{"compound": "LaMo2O8Rb3", "space_group": "#4", "method": "r2SCAN+U", "remark": "the magnetic order is undecided", "total magnetic moment per atom [Bohr magnetons per atom]": 0.07}
{"compound": "Cu2O2Pb", "space_group": "#15", "system": "temperature: 300", "method": "Boltzmann equation in r2SCAN+U", "average κ_lat (r2SCAN+U, 300 K) [W m⁻¹ K⁻¹]": 2.68, "smallest principal value of the lattice thermal conductivity tensor at 300 K from the Boltzmann transport equation with r²SCAN+U [W m⁻¹ K⁻¹]": 2.35, "lattice thermal conductivity anisotropy κ_max/κ_min at 300 K (r2SCAN+U, BTE)": 1.36, "mean relative phonon linewidth at 300 K (BTE, r2SCAN+U) [%]": 2.40, "coherence fraction κC/κL at 300 K (r2SCAN+U, BTE) [%]": 6.00}
{"compound": "CoRh2O4", "space_group": "Pnma", "method": "r2SCAN+U", "maximum on-site magnetic moment [μ_B]": 2.36, "saturation magnetization [T]": 0.00, "ferromagnetic stabilization energy relative to the lowest competing magnetic order [meV per magnetic atom]": -2, "experimental value": "CoRh2O4 (cubic spinel, Fd-3m): ordered moment = 3.11 μB (for Co, 4 K, neutron powder diffraction)"}
{"compound": "NbP2S8", "space_group": "#118", "method": "HSE06", "total magnetic moment per atom [Bohr magnetons per atom]": 0.00}
{"compound": "La8Ac3TlPo12", "space_group": "P-3m1", "system": "wavelength: 633, thickness: 10", "method": "r2SCAN", "CIELAB b*": -14, "C*ab": 17, "solar absorptance αs (flat surface) [%]": 61, "luminous transmittance in daylight (10 nm film) [%]": 77, "hyperbolic bandwidth [eV]": 0.00, "reflectivity difference ΔR between polarisations at λ = 633 nm [points]": 2}
{"compound": "LuO4P", "space_group": "#180", "method": "HSE06", "calculated min. direct gap [eV]": 7.15, "experimental value": "LuO4P (I41/amd): band gap = 8.3 eV"}
{"compound": "Al10BeO16", "space_group": "#160", "method": "r2SCAN", "calculated energy gap [eV]": 5.88}
{"compound": "Pb3Sn", "space_group": "#176", "method": "isotropic Eliashberg theory in PBEsol", "remark": "relaxed again into space group P6_3/mmc", "superconducting critical temperature Tc from the isotropic Eliashberg equations [K]": 5.5}
{"compound": "O19Pt6Sr4", "space_group": "#197", "method": "PBEsol", "volume per atom [Å³ per atom]": 13.4}
{"compound": "cubic RuTe2", "system": "temperature: 600, bands: hse06, carriers: holes, doping: 21", "method": "strained cells' levels (r2SCAN, without spin-orbit coupling)", "deformation potential constant for holes [eV]": 0.6}
{"compound": "As4Pb5", "space_group": "#164", "method": "optB86b-vdW", "total magnetic moment per atom [Bohr magnetons per atom]": 0.00}
{"compound": "Ga2H3NbSbTi8", "space_group": "#123", "system": "(001) surface", "method": "r2SCAN", "vacuum work function [eV]": 4.00}